Calculated properties

Within PBEsol, trigonal Ga₂NP in P3m1 (on the lattice of Al2NP) is found to have a lowest Γ-point phonon frequency excluding acoustic modes (imaginary reported as negative) of 85.13 cm-1. rutile-type MgF₂ (+0.8% biaxial strain in the (001) plane) was studied in PBE (remark: without LO-TO splitting), where its highest phonon wavenumber at q = 0 (without LO–TO splitting) equals 483 cm-1. Experiment gives unstrained MgF2 (P42/mnm) a highest zone-centre phonon of 515 cm⁻¹ (polarized Raman scattering at room temperature). BaNbMnBi2 in I-4m2 was studied in optB88-vdW, where its mean density of states in a window of roughly ±0.2 eV centred on EF equals 0.520 states/eV per atom, its electron spin polarization in an energy window around EF equals -42.39 % and its maximum site-projected spin moment equals 3.099 μB. Within PBEsol, orthorhombic MgZn₂O₃ (magnesium zinc oxide) in Immm is found to have an average volume per atom of 9.6 Å3/atom. tetragonal Pb₂FeNbO₆ (lead iron niobium oxide) in P4/mmm (-0.8% biaxial strain in the (001) plane) was studied in PBEsol (remark: doubtful), where its average volume per atom equals 12.3 Å3/atom. hexagonal MgCo₆Ge₆ (magnesium cobalt germanide) in P6/mmm (+1% biaxial strain in the (10-10) plane, other dimensions held) was studied in SevenNet-l3i5 (machine-learned potential), where its strain energy equals 3.150 meV per atom and its direction-averaged in-plane stress σip (positive for tension) equals 3.701 GPa. rhombohedral YScAl₂N₄ (yttrium scandium aluminum nitride) in R-3m was studied in PET-MAD-S 1.6 (machine-learned potential), where its bulk elastic modulus equals 202 GPa. Within PBE+D3(BJ), In4TeSeS2 in P3m1 (P3m1 order with 0% unlike pairs) is found to have an energy difference ΔE with respect to the P3m1 arrangement having 25% dissimilar-atom pairs of -1.633 meV per atom.